We ran optB88-vdW on ordered In₁.₅Al₁.₅NAs₂ (P3m1, No. 156) (under 1.5 GPa pressure) and found that its computed bandgap is 0.0 eV.

When ordered Ta₀.₂Nb₀.₈N (Cm, No. 8) (-2% strain applied along the [001] axis) is calculated with r2SCAN meta-GGA, the electronic DOS in a window of about ±0.2 eV centered on the Fermi energy is 0.075 states/eV per atom, the strain energy per atom is 9.122 meV per atom and the σ (uniaxial, tension positive) is -13.33 GPa.

We ran DFT (PBE) on Na2CdSi (F-43m) (remark: doubtful) and found that its electronic DOS in a window of about ±0.2 eV centered on the Fermi energy is 0.061 states/eV per atom.

When Cu₂O₄Sn (Fd-3m, No. 227) is calculated with DFT (PBE), the computed bandgap is 0.0 eV.

We ran DFT (PBE) on rock-salt ZnO (Fm-3m) (+3% biaxial strain in the (001) plane) and found that its lowest optical-branch frequency at the BZ center (negative for an imaginary mode) is 86.16 cm⁻¹ and its one-third of the trace of the high-frequency dielectric tensor is 5.633. Experiment gives unstrained ZnO (P63mc) an electronic permittivity of 3.7.

When CrFeGe (P-62m) is calculated with DFT (PBEsol), the electronic DOS in a window of about ±0.2 eV centered on the Fermi energy is 0.879 states/eV per atom, the spin polarization near the Fermi level is 66.23 % and the largest atomic spin magnetic moment is 1.690 Bohr magnetons.

We ran DFT (PBEsol) on F₆NbZr (Fm-3m, No. 225) (-1.5% (001) biaxial strain) and found that its crystal density is 3.640 g/cm3, its ⟨d_NN⟩ is 2.037 Å, its shortest Zr–neighbor distance in the first coordination shell is 2.029 Å, its first-shell Zr bond distance (max.) is 2.062 Å and its strain perpendicular to the (001) plane is 0.235 %.

When a nanosheet of ordered Hf₀.₅Ti₀.₅STe₀.₂₅Se₀.₇₅ (+1.5% uniaxial strain along the shortest lattice vector) is calculated with rSCAN, the computed bandgap is 0.3 eV.

We ran SevenNet-l3i5 (machine-learned potential) on ordered Sn₀.₅Si₀.₅O₂ (F-43m, No. 216) and found that its arithmetic mean of the Voigt and Reuss shear moduli is 21.03 GPa, its Hill Young's modulus E_H is 58.89 GPa, its single-crystal elastic constant C11 is 112.9 GPa, its single-crystal elastic constant C12 is 91.06 GPa and its single-crystal elastic constant C44 is 32.56 GPa.

We ran DFT (PBEsol) on ordered Ba₀.₅Sr₀.₅TiO₃ (Pmm2, No. 25) (remark: doubtful: the cell's symmetry or starting geometry may have kept it from a lower structure) and found that its a is 3.933 Å, its unit-cell parameter c is 3.981 Å, its crystal density is 5.623 g/cm3, its ⟨d_NN⟩ is 2.078 Å, its shortest O–neighbor distance in the first coordination shell is 1.865 Å and its first-shell O bond distance (max.) is 2.007 Å.

We ran PET-OMAD-S (machine-learned potential) on GaVC2 (Cm) (remark: without LO-TO splitting) and found that its highest phonon wavenumber at q = 0 (without LO–TO splitting) is 844 cm⁻¹.

When La2ScLuO6 (Pm) is calculated with r2SCAN meta-GGA, the computed E_g (direct) is 4.183 eV.

We ran r2SCAN meta-GGA on As₂Co₂FeO₉ (I4cm, No. 108) and found that its largest atomic spin magnetic moment is 3.360 Bohr magnetons.

When Dy₂O₂Te (I4/mmm, No. 139) is calculated with MACE-MPA-0 (machine-learned potential), the formation energy is -3.1 eV atom⁻¹.

We ran rev-vdW-DF2 on rhombohedral graphite (C) (-1% (0001) biaxial strain) (remark: without LO-TO splitting) and found that its highest phonon wavenumber at q = 0 (without LO–TO splitting) is 1617 cm⁻¹. In the lab, unstrained C (diamond, Fd-3m) shows a highest zone-centre phonon of 1331 cm⁻¹ (Raman).

We ran DFT (PBE) on α-MnO₃Sr (P6₃/mmc, No. 194) (-1.5% (0001) biaxial strain) (remark: not the ground state) and found that its cell volume per atom is 12 Å3/atom. When unstrained MnO3Sr (P63/mmc) is measured, the volume is 11.64 Å³/atom (diffraction).